How well do first-principles methods describe Rb2S5 (P212121)?

Volume: calculated: r2SCAN+rVV10 27.77 Å³/atom; r²SCAN 29.31 Å³/atom | measured: 28.90 Å³/atom (diffraction)
Density: calculated: r2SCAN+rVV10 2.83 g/cm³; r²SCAN 2.68 g/cm³ | measured: 2.61 g/cm³